Simulation summary

Within PBE0@PBE, a (100)-oriented orthorhombic CaCdF4 surface (space group Pmmn, orthorhombic) (7.8-Å-thick slab) is found to have a theoretical smallest direct gap of 6.684 eV.
trigonal ordered InSe0.5S0.5 (space group P3m1, trigonal) was studied in HSE06@PBE, where its theoretical smallest direct gap equals 1.188 eV.
molybdenum(VI) oxide-II was studied in vdW-DF-cx, where its theoretical smallest direct gap equals 2.467 eV. Experimentally, MoO3 (orthorhombic alpha-MoO3, Pnma) has a smallest direct gap of 3.2 eV (nanostructure, diffuse reflectance spectroscopy).
A (010) slab of demicheleite-(I) (bismuth sulfoiodide) (space group Pnma, orthorhombic) (8.4-Å-thick slab) was studied in PBE0@PBE, where its theoretical smallest direct gap equals 3.771 eV. In the lab, bulk BiSI (Pnma) shows a smallest direct gap of 1.63 eV (room-temperature photoluminescence peak).
Within r²SCAN+D3(BJ), a sheet of BaSnF4 (space group P4/nmm) (2 layers) is found to have a theoretical smallest direct gap of 3.807 eV.
Within RPBE, corundum-type indium(III) sulfide is found to have a theoretical smallest direct gap of 0.936 eV. As measured, In2S3 (β, I41/amd) has a smallest direct gap of 2.03 eV (300 K, optical).
wurtzite zinc selenide (space group P6_3mc, hexagonal) was studied in HSE06@PBE, where its theoretical smallest direct gap equals 2.450 eV. Experimentally, it has a band gap of 2.8 eV (wurtzite, 300 K, direct).
An ultrathin sheet of monoclinic ordered W0.5Mo0.5S2 (space group Cm, monoclinic) (2-layer) was studied in r²SCAN+D3(BJ), where its theoretical smallest direct gap equals 1.789 eV. Experiment gives bulk W0.5Mo0.5S2 (alloy, P63/mmc) a smallest direct gap of 1.92 eV (80 K, reflectance).
The (11-20) surface of In4GaP5 (space group R3m) (8.2 Å film) was studied in HSE06+D3(BJ)-ATM, where its theoretical smallest direct gap equals 2.084 eV. As measured, bulk Ga0.2In0.8P (alloy, F-43m) has a band gap of 1.54 eV (single crystal, 300 K, direct, absorption).
a (100)-oriented orthorhombic silica surface (space group Pna2_1, orthorhombic) (10.2-Å-thick slab) was studied in PBE+D4, where its theoretical smallest direct gap equals 2.683 eV. As measured, bulk SiO2 (P42/mnm) has an optical gap of 8.75 eV (single crystal, 290 K, optical absorption threshold).
a (110)-oriented monoclinic Na2PS3 surface (space group C2/m, monoclinic) (11.1-Å-thick slab) was studied in PBEsol, where its theoretical smallest direct gap equals 3.114 eV.
a (11-20)-oriented trigonal ordered AlP0.5Sb0.5 surface (space group P3m1, trigonal) (18.4-Å-thick slab) was studied in PBEsol, where its theoretical smallest direct gap equals 0.761 eV.
romarchite (tin monoxide) was studied in LDA (remark: doubtful: the gap is so narrow that the bands may be crossed or inverted), where its theoretical smallest direct gap equals 1.860 eV. Measurements on it find a smallest direct gap of 2.5 eV.
Within r²SCAN+D4, a (11-20)-oriented rhombohedral antimony arsenide surface (space group R3m, rhombohedral) (6.1-Å-thick slab) is found to have a theoretical smallest direct gap of 0.955 eV.
The (110) surface of zinc-blende CdTe (space group F-43m) (11.7 Å film) was studied in HSE06@PBE, where its theoretical smallest direct gap equals 1.897 eV. In experiments on bulk CdTe (F-43m), the band gap is 1.5 eV (bulk).
a (010)-oriented orthorhombic ordered Sn0.5Ge0.5O2 surface (space group Cmmm, orthorhombic) (6.6-Å-thick slab) was studied in HSE06, where its theoretical smallest direct gap equals 2.730 eV.
tetragonal lead(II) oxide (space group P4/nmm, tetragonal) was studied in r²SCAN+rVV10, where its theoretical smallest direct gap equals 2.666 eV. Experimentally, it has a smallest direct gap of 2.84 eV (300 K, optical absorption).
a (11-20)-oriented trigonal ordered In0.5Ga0.5Sb surface (space group P3m1, trigonal) (9.1-Å-thick slab) was studied in PBE, where its theoretical smallest direct gap equals 0.970 eV. When bulk In0.5Ga0.5Sb (alloy, F-43m) is measured, the band gap is 0.34 eV.
a (11-20)-oriented CuPt-ordered Ga0.5Al0.5As surface (8.1-Å-thick slab) was studied in PBE+D3, where its theoretical smallest direct gap equals 1.430 eV.
Within PBE0@PBE, monoclinic KSbS2 (space group C2/c, monoclinic) is found to have a theoretical smallest direct gap of 3.002 eV. As measured, it has a band gap of 1.67 eV (polycrystal, 300 K, database entry flagged as not calculated).
Within PBE+D3(BJ), a (110)-oriented orthorhombic Al3PN2 surface (space group Cmc2_1, orthorhombic) (15.1-Å-thick slab) is found to have a theoretical smallest direct gap of 2.685 eV.
Within PBE, a (11-20)-oriented rhombohedral NaAgClBr surface (space group R3m, rhombohedral) (8.1-Å-thick slab) is found to have a theoretical smallest direct gap of 2.417 eV.
Within HSE06@PBE, a (100)-oriented orthorhombic zinc germanium nitride surface (8.3-Å-thick slab) is found to have a theoretical smallest direct gap of 2.272 eV. In the lab, bulk ZnGeN2 (Pna21) shows a band gap of 3.2 eV.
a (100)-oriented orthorhombic In2AlP2Sb surface (space group Imm2, orthorhombic) (10.5-Å-thick slab) was studied in PBE0@PBE, where its theoretical smallest direct gap equals 2.294 eV.